MACE-MPA-0 (machine-learned potential) run on CoCu₂Ni₃ (space group P3m1, no. 156) finished: elastic constant C44 = 67.68 GPa, Poisson's ratio (Hill average) = 0.303, longitudinal speed of sound in a polycrystal = 5.745 km/s, transverse speed of sound in a polycrystal = 3.053 km/s, elastic Debye temperature = 453.0 K
PET-OMAD-S (machine-learned potential) run on IrRh (space group R-3m, no. 166) finished: elastic constant C44 = 206.2 GPa, Poisson's ratio (Hill average) = 0.231, longitudinal speed of sound in a polycrystal = 5.944 km/s, transverse speed of sound in a polycrystal = 3.516 km/s, elastic Debye temperature = 483.8 K
PET-OMat-S (machine-learned potential) run on Al₃In₂N₇Sc₂ (space group R3m, no. 160) finished: elastic constant C44 = 111.1 GPa, Poisson's ratio (Hill average) = 0.239, longitudinal speed of sound in a polycrystal = 8.075 km/s, transverse speed of sound in a polycrystal = 4.729 km/s, elastic Debye temperature = 710.2 K
SevenNet-0 (machine-learned potential) run on C₂STa₄Zn (space group P-6m2, no. 187) finished: elastic constant C44 = 48.73 GPa, Poisson's ratio (Hill average) = 0.363, longitudinal speed of sound in a polycrystal = 4.406 km/s, transverse speed of sound in a polycrystal = 2.041 km/s, elastic Debye temperature = 282.0 K
MACE-MPA-0 (machine-learned potential) run on CsHKSb (space group P3m1, no. 156) finished: elastic constant C44 = 5.97 GPa, Poisson's ratio (Hill average) = 0.289, longitudinal speed of sound in a polycrystal = 2.562 km/s, transverse speed of sound in a polycrystal = 1.395 km/s, elastic Debye temperature = 138.0 K
PET-OMAD-S (machine-learned potential) run on hR24-WB3 (space group R-3m) finished: elastic constant C44 = 223.2 GPa, Poisson's ratio (Hill average) = 0.201, longitudinal speed of sound in a polycrystal = 7.366 km/s, transverse speed of sound in a polycrystal = 4.505 km/s, elastic Debye temperature = 709.0 K
PET-OMAD-S (machine-learned potential) run on AgCuSn (space group I4/mmm) finished: elastic constant C44 = 0.66 GPa, Poisson's ratio (Hill average) = 0.445, longitudinal speed of sound in a polycrystal = 3.336 km/s, transverse speed of sound in a polycrystal = 1.047 km/s, elastic Debye temperature = 136.2 K
PET-OMat-S (machine-learned potential) run on AsLuScTe (space group R3m, no. 160) finished: elastic constant C44 = 51.07 GPa, Poisson's ratio (Hill average) = 0.256, longitudinal speed of sound in a polycrystal = 4.181 km/s, transverse speed of sound in a polycrystal = 2.395 km/s, elastic Debye temperature = 273.6 K
PET-OMat-S (machine-learned potential) run on MgCdHgTe3 (space group P3m1) finished: elastic constant C44 = 11.06 GPa, Poisson's ratio (Hill average) = 0.334, longitudinal speed of sound in a polycrystal = 3.032 km/s, transverse speed of sound in a polycrystal = 1.513 km/s, elastic Debye temperature = 153.2 K
PET-OMat-S (machine-learned potential) run on BaO₃Pd (space group R-3, no. 148) finished: elastic constant C44 = 39.43 GPa, Poisson's ratio (Hill average) = 0.377, longitudinal speed of sound in a polycrystal = 4.442 km/s, transverse speed of sound in a polycrystal = 1.975 km/s, elastic Debye temperature = 263.9 K
PET-OMAD-S (machine-learned potential) run on Cu₃V₂Zn (space group P4/mmm, no. 123) finished: elastic constant C44 = 108.2 GPa, Poisson's ratio (Hill average) = 0.344, longitudinal speed of sound in a polycrystal = 5.279 km/s, transverse speed of sound in a polycrystal = 2.572 km/s, elastic Debye temperature = 374.6 K
PBEsol run on Ti6CuTe2 (space group P-62m) finished: elastic constant C44 = 65.70 GPa, Poisson's ratio (Hill average) = 0.288, longitudinal speed of sound in a polycrystal = 5.718 km/s, transverse speed of sound in a polycrystal = 3.122 km/s, elastic Debye temperature = 402.1 K
PBEsol run on AlAu₂InTe₄ (space group I-4, no. 82) finished: elastic constant C44 = 24.29 GPa, Poisson's ratio (Hill average) = 0.352, longitudinal speed of sound in a polycrystal = 3.312 km/s, transverse speed of sound in a polycrystal = 1.584 km/s, elastic Debye temperature = 168.8 K
LDA run on P₂PbZn (space group I-42d, no. 122) finished: elastic constant C44 = 52.44 GPa, highest zone-centre vibration of the computed cell = 351.1 cm⁻¹, Poisson's ratio (Hill average) = 0.264, longitudinal speed of sound in a polycrystal = 4.496 km/s, transverse speed of sound in a polycrystal = 2.547 km/s, elastic Debye temperature = 298.5 K
MACE-MPA-0 (machine-learned potential) run on ScMoSnN (space group P63mc) finished: elastic constant C44 = 63.06 GPa, Poisson's ratio (Hill average) = 0.295, longitudinal speed of sound in a polycrystal = 5.246 km/s, transverse speed of sound in a polycrystal = 2.828 km/s, elastic Debye temperature = 374.8 K
PET-OMat-S (machine-learned potential) run on BaCdIr₂ (space group R-3m, no. 166) finished: elastic constant C44 = 6.00 GPa, Poisson's ratio (Hill average) = 0.358
MACE-MPA-0 (machine-learned potential) run on NaZr2BiTe2 (space group R-3m) finished: elastic constant C44 = 23.41 GPa, Poisson's ratio (Hill average) = 0.319, longitudinal speed of sound in a polycrystal = 3.064 km/s, transverse speed of sound in a polycrystal = 1.580 km/s, elastic Debye temperature = 173.0 K
MACE-MPA-0 (machine-learned potential) run on CuAg8 (space group I4/mmm) finished: elastic constant C44 = 42.96 GPa, Poisson's ratio (Hill average) = 0.358, longitudinal speed of sound in a polycrystal = 3.517 km/s, transverse speed of sound in a polycrystal = 1.653 km/s, elastic Debye temperature = 213.7 K
PET-OMAD-S (machine-learned potential) run on InMg₂SnSr (space group I4mm, no. 107) finished: elastic constant C44 = 26.62 GPa, Poisson's ratio (Hill average) = 0.260, longitudinal speed of sound in a polycrystal = 3.848 km/s, transverse speed of sound in a polycrystal = 2.192 km/s, elastic Debye temperature = 241.0 K
MACE-MPA-0 (machine-learned potential) run on AlGePt₆ (space group I-42m, no. 121) finished: elastic constant C44 = 68.54 GPa, Poisson's ratio (Hill average) = 0.381, longitudinal speed of sound in a polycrystal = 4.166 km/s, transverse speed of sound in a polycrystal = 1.826 km/s, elastic Debye temperature = 247.3 K
MACE-MPA-0 (machine-learned potential) run on In₂RhSc₃ (space group P4/mmm, no. 123) finished: elastic constant C44 = 51.99 GPa, Poisson's ratio (Hill average) = 0.304, longitudinal speed of sound in a polycrystal = 4.311 km/s, transverse speed of sound in a polycrystal = 2.290 km/s, elastic Debye temperature = 277.4 K
PBEsol run on Cd₂HgSe₄Zn (space group R3m, no. 160) finished: elastic constant C44 = 14.78 GPa, Poisson's ratio (Hill average) = 0.358, longitudinal speed of sound in a polycrystal = 3.492 km/s, transverse speed of sound in a polycrystal = 1.641 km/s, elastic Debye temperature = 183.7 K
PET-MAD-S 1.6 (machine-learned potential) run on Cd₃Mg₂Se₆Zn (space group P-4m2, no. 115) finished: elastic constant C44 = 26.16 GPa, Poisson's ratio (Hill average) = 0.335, longitudinal speed of sound in a polycrystal = 3.958 km/s, transverse speed of sound in a polycrystal = 1.974 km/s, elastic Debye temperature = 220.2 K
PET-OMAD-S (machine-learned potential) run on RhGe2 (space group I4/mcm) finished: elastic constant C44 = 36.92 GPa, Poisson's ratio (Hill average) = 0.336, longitudinal speed of sound in a polycrystal = 4.836 km/s, transverse speed of sound in a polycrystal = 2.404 km/s, elastic Debye temperature = 322.6 K
PET-OMAD-S (machine-learned potential) run on Ca2AgAl7 (space group P4mm) finished: elastic constant C44 = 33.48 GPa, Poisson's ratio (Hill average) = 0.281, longitudinal speed of sound in a polycrystal = 5.752 km/s, transverse speed of sound in a polycrystal = 3.173 km/s, elastic Debye temperature = 385.6 K
PET-OMAD-S (machine-learned potential) run on SnGeS4 (space group I-4) finished: elastic constant C44 = 18.08 GPa, Poisson's ratio (Hill average) = 0.242, longitudinal speed of sound in a polycrystal = 2.892 km/s, transverse speed of sound in a polycrystal = 1.687 km/s, elastic Debye temperature = 189.2 K
SevenNet-0 (machine-learned potential) run on MgP₂Rb₄ (space group R-3m, no. 166) finished: elastic constant C44 = 5.01 GPa, Poisson's ratio (Hill average) = 0.325, longitudinal speed of sound in a polycrystal = 2.885 km/s, transverse speed of sound in a polycrystal = 1.469 km/s, elastic Debye temperature = 140.6 K
PET-OMAD-S (machine-learned potential) run on ZnCd4Se5 (space group I-4) finished: elastic constant C44 = 24.98 GPa, Poisson's ratio (Hill average) = 0.354, longitudinal speed of sound in a polycrystal = 3.694 km/s, transverse speed of sound in a polycrystal = 1.757 km/s, elastic Debye temperature = 196.5 K
EAM (force field) run on Zr2Co (space group I4/mmm) finished: elastic constant C44 = 70.20 GPa, Poisson's ratio (Hill average) = 0.343, longitudinal speed of sound in a polycrystal = 4.940 km/s, transverse speed of sound in a polycrystal = 2.417 km/s, elastic Debye temperature = 306.6 K; vs measured: Zr2Co (I4/mcm): Debye temperature 260 K (polycrystal, calorimetric, T^3 term of low-temperature specific heat at 9 T); Zr2Co (tetragonal CuAl2-type, I4/mcm): transverse speed of sound 1.736 km/s (300 K, ultrasonic sound velocity)
PET-OMat-S (machine-learned potential) run on Be2SnSiAs4 (space group I-4) finished: elastic constant C44 = 56.81 GPa, Poisson's ratio (Hill average) = 0.218, longitudinal speed of sound in a polycrystal = 5.294 km/s, transverse speed of sound in a polycrystal = 3.178 km/s, elastic Debye temperature = 379.2 K
PET-OMat-S (machine-learned potential) run on AgC₂SbTi₄ (space group P-6m2, no. 187) finished: elastic constant C44 = 44.83 GPa, Poisson's ratio (Hill average) = 0.300, longitudinal speed of sound in a polycrystal = 5.644 km/s, transverse speed of sound in a polycrystal = 3.018 km/s, elastic Debye temperature = 409.5 K
LDA run on AgCs₂F₅ (space group P4/mmm, no. 123) finished: elastic constant C44 = 15.03 GPa, Poisson's ratio (Hill average) = 0.293, longitudinal speed of sound in a polycrystal = 3.049 km/s, transverse speed of sound in a polycrystal = 1.648 km/s, elastic Debye temperature = 202.2 K